DFT-PBE run on MgPb₂Se₃Sn₂Te₂ [Cm] finished: average volume per atom = 29.8 Å³ per atom
HSE06@PBE run on ordered AlP₀.₅Sb₀.₅ [R3m] finished: calculated smallest direct gap = 1.044 eV
DFT-PBEsol run on Al₂As₄GaIn₃P₂ [Pm] finished: formation energy from the elements = -0.29 eV/atom
DFT (LDA) run on Fe2SSe [P4mm], sheet, 3 layers (remark: doubtful) finished: DOS within ~0.2 eV of E_F = 0.629 states/eV per atom
DFT-HSE06 run on InSb, (110) film, about 9 Å thick finished: electron affinity (EA) = 3.66 eV
DFT-PBEsol run on ordered Ga₂Al₀.₅In₀.₅ScO₆ [P1] finished: average distance from In to its 4 nearest neighbors = 2.135 Å
DFT-PBE run on NiO₆Ti₃ [R3], N_O (site 1 of 2), 16.7% N finished: total spin magnetic moment of the cell = 1 μ_B, largest on-site spin moment = 0.971 μ_B
PBE+D3(BJ) run on ordered W₀.₂₅Mo₀.₇₅Se₀.₇₅Te₁.₂₅ [Pm], V_Se⁰ (next to 2 Mo and 1 W), 24-atom cell finished: average outward breathing displacement of the defect's nearest neighbours = 0.091 Å, largest host-atom relaxation distance = 0.120 Å
DFT-PBEsol run on Cd₅S₃Se₃Zn [P3m1], V_S⁰ (site 1 of 3), 48-atom cell, from the pure elements finished: formation enthalpy = 2.70 eV
DFT-PBEsol run on FeSSb(010) surface [P2₁/c], 11.7 Å film (remark: doubtful) finished: average nearest-neighbour interatomic distance = 2.264 Å, slab thickness between the outermost nuclei = 10.58 Å, min. internuclear distance = 2.106 Å
DFT-HSE06 run on ordered AlP₀.₅As₀.₅ [P-4m2], V_P⁰, 64-atom cell (remark: doubtful: the k-mesh, or the interpolation on it, may be too coarse) finished: calculated largest energy gap near the Fermi level = 1.636 eV, calculated occupied-unoccupied gap = 0.000 eV, largest on-site spin moment = 0.005 μ_B
DFT-HSE06 run on PbSSnTe(11-20) surface [R3m], 8.8 Å film finished: calculated bandgap = 1.45 eV
DFT-PBE run on Al₆As₂PSb₃ [P31m] finished: shear modulus (VRH average) = 34.02 GPa, VRH Young's modulus = 85.29 GPa, maximum phonon frequency at Γ (simulation cell) = 390.0 cm-1
rev-vdW-DF2 run on ordered RuCl₀.₅Br₂.₅ [Amm2] finished: DOS within ~0.4 eV of E_F = 0.596 states/eV per atom
DFT-PBE run on CaGaGeH [P3m1] finished: average volume per atom = 18.1 Å³ per atom [expt.: volume = 17.90 Å³/atom (diffraction)]
DFT-PBEsol run on As₂Ga₃P [Imm2] finished: calculated bandgap = 0.84 eV
PBE0@PBE run on 1T-hafnium(IV) sulfide [P-3m1] finished: calculated bandgap = 2.39 eV [expt.: band gap = 1.9 eV]
vdW-DF-C09 run on Mo2SeTe3 [Pmn21], sheet, 1 layer finished: formation energy from the elements = -0.21 eV/atom
DFT-HSE06 run on Al2InGa3Sb6 [P31m], (10-10) surface, 6.6 Å film finished: calculated smallest direct gap = 1.450 eV
DFT-PBE run on AlO₄TlZn [R3m] finished: average volume per atom = 12.2 Å³ per atom
DFT-PBEsol run on CaCl2 [Fm-3m] finished: low-frequency dielectric constant = 9.8 [expt.: CaCl2 (deformed rutile, Pnnm): static permittivity = 10.5]
DFT-PBE run on Au₅Pt [C2/m] finished: DOS within ~0.2 eV of E_F = 0.343 states/eV per atom
DFT-PBEsol run on OSZn₂(110) surface [P4/mmm], 4.7 Å film finished: average nearest-neighbour interatomic distance = 2.140 Å, slab thickness between the outermost nuclei = 3.145 Å, min. internuclear distance = 1.946 Å
PET-OMat-S (machine-learned potential) run on Pd4GeSi3 [Pm] finished: average volume per atom = 15.5 Å³ per atom